Simulation summary

Compound, Space group, System, Functional, Remark, Result, measured
In8Sn2O15, C2/c, -, HSE06, -, density 7.17 g/cm³; formation energy with respect to competing phases 106 meV atom⁻¹, -
PbAs2Te4, #15, (11-1) slab, r2SCAN+rVV10, -, E_surf 0.3 J/m², -
Sn2PbGeTe4, #8, -, r2SCAN+rVV10, -, formation enthalpy -0.3 eV/atom, -
GaInS2, #62, -, r2SCAN+rVV10, -, formation enthalpy -0.7 eV/atom, -
behierite (TaBO4), -, temperature: 300, HSE06, -, "κL along the highest-κL direction (BTE, HSE06, 300 K) 55.80 W/(m K); directionally averaged lattice thermal conductivity κL of the isotopically pure crystal at 300 K from the HSE06 phonon BTE 48.62 W/(m K); relative weight of the four-phonon channel in the scattering of phonons that carry heat, from HSE06-based Boltzmann transport at 300 K 2.4 %; mean free path above which phonons carry half of the heat at 300 K (Boltzmann transport, HSE06) 197.3 nm; a-axis lattice thermal conductivity at 300 K (BTE, HSE06) 44.76 W/(m K); κ_lat along the b axis at 300 K from the phonon Boltzmann equation in HSE06 44.76 W/(m K)", -
TiMnTe2, #187, -, r2SCAN, -, density 6.30 g/cm³; formation energy with respect to competing phases 219 meV atom⁻¹; cohesive energy 3.61 eV/atom; Fermi-level density of states 0.26 per eV per atom, -
luzonite-type Ga3InN4, -, (221) slab, r2SCAN+rVV10, may be polar, E_surf 2.5 J/m², -
K3(O2)I, P4/mmm, -, HSEsol, -, net magnetization 0.0 μB per atom, -
RuZr3C, #123, (111) slab, PBEsol, -, workfunction 3.5 eV, -
BiAsO3, Pna21, -, r2SCAN+D4, -, formation energy with respect to competing phases 21 meV atom⁻¹, -
AlZn2Ta, #123, spin-orbit: if heavy, "the Boltzmann equation for a metal (on r2SCAN's electron-phonon coupling, with PBEsol's spin-orbit correction)", -, "resistivity due to phonon scattering at 300 K, calculated with the r2SCAN functional and any correction for spin-orbit interaction 7.18 μΩ-cm; r2SCAN electron-phonon resistivity at 300 K in the lowest-resistivity direction, including any SOC correction 6.93 μΩ-cm; resistivity anisotropy ρ_max/ρ_min (r2SCAN, with any spin-orbit correction) 1.12; r2SCAN electron mean free path at 300 K, including any spin-orbit correction 24.4 nm; Drude relaxation time at 300 K (r2SCAN, with any spin-orbit correction) 25.4 fs; line resistivity at 8 nm linewidth and 300 K (square cross-section, r2SCAN with any spin-orbit coupling correction) 27.5 μΩ-cm", -
SrMg2N2, P-3m1, -, HSE06, -, computed Eg (direct) 2.91 eV, -
Cu2Ga2Se3S, C2, -, r2SCAN, -, density 5.30 g/cm³; formation energy with respect to competing phases 4 meV atom⁻¹; cohesive energy 3.61 eV/atom, -
Zn6Nd2Ge3, #189, -, "r2SCAN, at 300 K with vibrations", -, V(300 K) from r2SCAN with phonon contributions 18.85 Å³ per atom, volume = 18.75 Å³/atom (diffraction)
MgNiTiO9P2, #62, -, r2SCAN+U, -, density 3.44 g/cm³; formation energy with respect to competing phases 37 meV atom⁻¹, -
YMoO3, Pnma, temperature: 300, r2SCAN+U, -, r2SCAN+U BTE 4ph share of heat-carrying phonon scattering at T = 300 K 29.0 %; r2SCAN+U BTE phonon MFP at 50% thermal conductivity accumulation at 300 K 3.1 nm, -